{"compound": "tetragonal Zn2GeSiP4", "space_group": "I-4", "method": "HSE06", "calculated maximum gap around the Fermi energy [eV]": 1.905, "calculated HOMO-LUMO energy gap ΔE_HL [eV]": 1.905}
{"compound": "cubic RuLuNaH6", "space_group": "F-43m", "system": "He(i)⁰, 36-atom cell", "method": "r²SCANh", "calculated maximum gap around the Fermi energy [eV]": 3.755, "calculated HOMO-LUMO energy gap ΔE_HL [eV]": 3.755}
{"compound": "tetragonal ordered Rb1.5K0.5S", "space_group": "P-4m2", "system": "Br(S), 1 in 8", "method": "HSE06", "calculated maximum gap around the Fermi energy [eV]": 2.485, "calculated HOMO-LUMO energy gap ΔE_HL [eV]": 0.000}
{"compound": "In3AlN4", "space_group": "Pc", "system": "P substituting for N (site 4 of 4), 1 in 16", "method": "HSE06", "calculated maximum gap around the Fermi energy [eV]": 1.269, "calculated HOMO-LUMO energy gap ΔE_HL [eV]": 1.269}
{"compound": "trigonal Zn4HgMgTe6", "space_group": "P3m1", "system": "Be(Mg), 1 in 4", "method": "LC-ωPBE", "calculated maximum gap around the Fermi energy [eV]": 6.063, "calculated HOMO-LUMO energy gap ΔE_HL [eV]": 6.063}
{"compound": "triclinic AuSbS2", "space_group": "P-1", "system": "V(S)⁰ (3-fold site), 32-atom cell", "method": "HSE12s", "calculated maximum gap around the Fermi energy [eV]": 1.350, "calculated HOMO-LUMO energy gap ΔE_HL [eV]": 1.350}
{"compound": "TiO2-II", "space_group": "Pbcn", "system": "Cu substituting for Ti, 12.5% Cu", "method": "HSE06", "calculated maximum gap around the Fermi energy [eV]": 2.009, "calculated HOMO-LUMO energy gap ΔE_HL [eV]": 0.908, "total spin moment per cell [μB]": 1, "maximum site-projected spin moment [μB]": 0.537, "expt.": "TiO2 (Pbcn): band gap = 3.18 eV (powder, nanostructure, valence-loss EELS and UV-VIS diffuse reflectance)"}
{"compound": "monoclinic Ga2Ag2S3Te", "space_group": "C2", "system": "Ge(Ga), 1 in 8", "method": "HSE06", "calculated maximum gap around the Fermi energy [eV]": 1.075, "calculated HOMO-LUMO energy gap ΔE_HL [eV]": 0.000}
{"compound": "rhombohedral ordered Mg0.625Zn0.375O", "space_group": "R-3m", "method": "GGA-PBEsol", "calculated maximum gap around the Fermi energy [eV]": 1.998, "calculated HOMO-LUMO energy gap ΔE_HL [eV]": 1.998}
{"compound": "scheelite-type MoBaO4", "system": "Rh(Mo), 1 in 4", "method": "HISS", "remark": "doubtful", "calculated maximum gap around the Fermi energy [eV]": 2.336, "expt.": "MoBaO4 (I41/a): optical gap = 4.43 eV (at an unstated temperature, by optical absorption, on a single crystal)"}
{"compound": "tetragonal HgTl2SiSe4", "space_group": "I-42m", "system": "V(Hg)⁰, 32-atom cell", "method": "HSE06", "calculated maximum gap around the Fermi energy [eV]": 1.427, "calculated HOMO-LUMO energy gap ΔE_HL [eV]": 0.000}
{"compound": "tetragonal Cs2TeCl4Br2", "space_group": "I4/mmm", "system": "V(Cl)⁰, 36-atom cell", "method": "DD-PBE0", "calculated maximum gap around the Fermi energy [eV]": 2.796, "calculated HOMO-LUMO energy gap ΔE_HL [eV]": 2.796, "total spin moment per cell [μB]": 1, "maximum site-projected spin moment [μB]": 0.502}
{"compound": "In2S3", "space_group": "R-3c", "method": "HSE06", "calculated maximum gap around the Fermi energy [eV]": 1.426, "calculated HOMO-LUMO energy gap ΔE_HL [eV]": 1.426, "expt.": "In2S3 (β, I41/amd): band gap = 2.0 eV"}
{"compound": "hexagonal Sr7H12Br2", "space_group": "P-6", "system": "I(Br) (15-fold site), 1 in 6", "method": "HSE06", "calculated maximum gap around the Fermi energy [eV]": 4.718, "calculated HOMO-LUMO energy gap ΔE_HL [eV]": 4.718}
{"compound": "monoclinic Ag2H2OFI", "space_group": "P21", "system": "Cl(F), 1 in 4", "method": "evGW0@r²SCAN", "calculated maximum gap around the Fermi energy [eV]": 3.111, "calculated HOMO-LUMO energy gap ΔE_HL [eV]": 3.111}
{"compound": "trigonal Ga4In4P3As5", "space_group": "P3m1", "method": "HSE06", "calculated maximum gap around the Fermi energy [eV]": 0.600, "calculated HOMO-LUMO energy gap ΔE_HL [eV]": 0.600}